Within PBE+U, NaMnF3 (space group Pnma) is found to have a formation enthalpy of -3.0 eV per atom.
Ta4AlC3 MAX phase was studied in OFR2, where its formation enthalpy equals -0.6 eV per atom.
CaTa4O11 (space group P6322, hexagonal) was studied in HSEsol, where its formation enthalpy equals -3.1 eV per atom.
Within revTPSS, sodium bromate (space group P213, cubic) is found to have a formation enthalpy of -0.5 eV per atom. In the lab, it shows a formation enthalpy of -334.1 kJ/mol (298.15 K, National Bureau of Standards evaluation of thermochemical measurements).
YbP (space group Fm-3m) was studied in revPBE+D3, where its formation enthalpy equals -1.3 eV per atom.
Within PBE, tetragonal potassium azide is found to have a formation enthalpy of -0.1 eV per atom. Experiment gives it a formation enthalpy of -0.33 kcal/mol.
Within optB88-vdW, ZnS2 (space group Pa-3) is found to have a formation enthalpy of -0.5 eV per atom.
RbTbSe2 (space group R-3m, rhombohedral) was studied in HSEsol, where its formation enthalpy equals -2.0 eV per atom.
Within PBEsol, TlCuSe2 (space group I-42d) is found to have a formation enthalpy of -0.2 eV per atom. Measurements on it find a formation enthalpy of -98 kJ/mol (at 298 K, by electromotive force measurements).
GaBr3 (space group P21/c) was studied in PBE, where its formation enthalpy equals -0.8 eV per atom. In experiments on GaBr3 (phase not stated), the formation enthalpy is -92.4 kcal/mol, or -1 eV/atom (298 K).
Within optB86b-vdW, B2 MgAg (space group Pm-3m, cubic) is found to have a formation enthalpy of -0.2 eV per atom. When MgAg (Pm-3m) is measured, the formation enthalpy is -37.6 kJ/mol (B2).
orthorhombic barium disilicate was studied in RPBE, where its formation enthalpy equals -2.8 eV per atom. Experiment gives BaSi2O5 (Pnma) a formation enthalpy of -609 kcal/mol (298 K).